Simulation summary

Within r²SCAN+U, t-LiMnO2 is found to have an energy of formation of -2.16 eV/atom. When it is measured, the formation enthalpy is -836.3 kJ/mol.